HfZrV2Se8 (space group P2/m, no. 10) was studied in r²SCAN+D3(BJ) (remark: doubtful: it includes the strain energy of another functional's geometry), where its formation energy equals -1.15 eV/atom.
Within PBEsol, PuCo2Si2 (space group Fmmm) (+0.75% uniaxial strain along [100]) is found to have a volume of 14.2 Å³/atom.
Within r2SCAN, KSrGeO3F (space group P-6m2, no. 187) is found to have a volume of 19.2 Å³/atom.
AuCl3 (space group P21/c, no. 14) was studied in r²SCAN+D3(BJ), where its volume equals 25.9 Å³/atom. In the lab, it shows a volume of 26.81 Å³/atom (diffraction).